DFT results

TaSbO5 [I4mm] by PBE => volume 19.1 Å³/atom
NiSrNaO3 [Cmce] by PBE+U => volume 15.0 Å³/atom
MnNa3CPO7 [P21/m], +1% [001] uniaxial strain by MACE-MPA-0 (machine-learned potential) => volume 12.6 Å³/atom; vs measured: unstrained MnNa3CPO7 (P21/m): volume = 12.01 Å³/atom (300 K, diffraction)
tin dioxide [C2] by LDA => volume 24.8 Å³/atom; vs measured: SnO2 (P42/mnm): volume = 11.97 Å³/atom (diffraction)
ordered Si0.3Ge0.7 [Cm] by PET-MAD-S 1.6 (machine-learned potential) => volume 22.0 Å³/atom
Ge2Si3C3Sn2 [R3m] by LDA => volume 15.7 Å³/atom
potassium magnesium fluoride fluoroperovskite by LDA => volume 11.9 Å³/atom; vs measured: volume = 12.67 Å³/atom (diffraction)
GeSi3O8 [C2] by PBEsol => volume 14.7 Å³/atom
InSbSe2Te [R3m] by PBEsol+D3(BJ) => volume 25.7 Å³/atom
epsilon-iron, +1.5% [11-20] uniaxial strain by PET-OMAD-S (machine-learned potential) => volume 9.9 Å³/atom; vs measured: unstrained Fe (Im-3m): volume = 11.70 Å³/atom (8 K, diffraction)
ordered Si2.5Ge0.5N4 [Cc], -1% equibiaxial strain in (001) by PBEsol => volume 10.7 Å³/atom
cubic PbTiO3 [Pm-3m] by r2SCAN => volume 12.2 Å³/atom; vs measured: PbTiO3 (P4mm): volume = 12.67 Å³/atom (158 K, diffraction)
BaGe2P2 [I4/mmm] by PET-MAD-S 1.6 (machine-learned potential) => volume 23.9 Å³/atom; vs measured: BaGe2P2 (P42mc): volume = 24.66 Å³/atom (diffraction)
FeLi2Te2 [P-4m2], -0.5% equibiaxial strain in (001) by SevenNet-l3i5 (machine-learned potential) (remark: not the ground state) => volume 25.6 Å³/atom
InGaAl2N4 [P1] by PBE => volume 12.1 Å³/atom
SnGe7 [Amm2], -2% uniaxial strain along [100] by GFN1-xTB (tight binding) => volume 25.0 Å³/atom